According to PBEsol, monoclinic NbLiO₃ in C2/m, no. 12 (-1.6% uniaxial strain along [010]) has a lattice constant a of 5.056 Å, a b of 9.470 Å, a c of 5.050 Å, a density ρ of 4.165 g/cm^3, a mean NN distance of 1.973 Å and a minimum first-shell distance around Li of 2.041 Å. Experimentally, unstrained NbLiO3 (R3c) has a density of 4700 kg/m³, or 4.7 g/cm³ (single crystal, trigonal 3m).
At the PBE+U level, tetragonal TiZr₂SiO₈ in I4̄m2, no. 119 shows an effective mass of electrons of 2.00 m_0.
According to LDA+U, monoclinic VHfO₄ in P2₁, no. 4 (spins alternating (010) planes) has a net magnetization of 0.00 μ_B/atom.
According to PET-OMAD-S (machine-learned potential), tetragonal Bi₄InCdSr₂ in I4̄m2, no. 119 has a bulk modulus K of 35 GPa.
According to optB86b-vdW, orthorhombic PdFe₇B₄ in Amm2, no. 38 (at 2.5 GPa) has a DOS near EF (about ±0.4 eV) of 0.764 states/eV per atom, a spin polarization around the Fermi energy of -22.21 % and a max. atomic spin moment ms of 2.113 μB.
According to PET-OMat-S (machine-learned potential), RbAu4Tl6 in P-6m2 has a lowest zone-center optical phonon frequency (negative if imaginary) of 16.86 cm⁻¹.
According to r2SCAN, La2FeO4 in Fmmm (remark: not the ground state) has a density ρ of 6.824 g/cm^3, a mean NN distance of 2.148 Å, a lattice constant a of 5.392 Å, a b of 5.667 Å, a c of 12.67 Å and an average distance from the Fe site to its 4 nearest neighbors of 1.956 Å.
At the revPBE+D3(BJ) level, tetragonal AuSbS₂ in P4mm, no. 99 (+2.4% uniaxial strain along [110]) shows an atomic volume of 21.2 Å^3/atom.
According to PBEsol, ferroselite (FeSe₂) (remark: doubtful) has a theoretical minimum direct band gap of 0.911 eV.
At the PBE level, rhombohedral LuRbS₂ in R3̄m, no. 166 shows a theoretical band gap Eg of 2.32 eV. Experimentally, LuRbS2 (R-3m) has a band gap of 4.0 eV (doped, band edge in photoluminescence excitation).
At the PBE level, HfZrNbN3 in Imm2 (+1.5% biaxial strain in the (100) plane) shows a lattice constant a of 3.162 Å, a b of 4.571 Å, a c of 9.795 Å, a density ρ of 9.493 g/cm^3, a mean NN distance of 2.250 Å and a minimum first-shell distance around Zr of 2.272 Å.
According to EAM (force field), orthorhombic Mo₄Ta₃Ti in Cmm2, no. 35 has an atomic volume of 16.6 Å^3/atom.
According to SevenNet-l3i5 (machine-learned potential), orthorhombic Zn₃CdO₄ in Amm2, no. 38 has a polycrystalline shear modulus in the Voigt-Reuss-Hill approximation of 26.18 GPa, an isotropic Young's modulus in the Voigt–Reuss–Hill (VRH) scheme of 72.67 GPa, a polycrystalline Poisson's ratio ν (Hill average) of 0.388, a polycrystalline longitudinal sound velocity of 5.110 km/s, an aggregate shear-wave velocity VS of 2.186 km/s and a ΘD (elastic) of 304.4 K.
According to PBE, Al3PAs2 in P3m1 has a mh* (harmonic average over directions) of 0.265 m_0, a polycrystalline shear modulus in the Voigt-Reuss-Hill approximation of 41.89 GPa, an isotropic Young's modulus in the Voigt–Reuss–Hill (VRH) scheme of 105.3 GPa, a single-crystal elastic constant C11 of 135.6 GPa and a single-crystal elastic constant C12 of 44.50 GPa.
At the SevenNet-l3i5 (machine-learned potential) level, ScTaO4 in Cmc21 shows an atomic volume of 13.1 Å^3/atom.
At the LDA level, trigonal Cu₃VTi₂ in P3m1, no. 156 (at 8 GPa) shows a theoretical band gap Eg of 0.00 eV.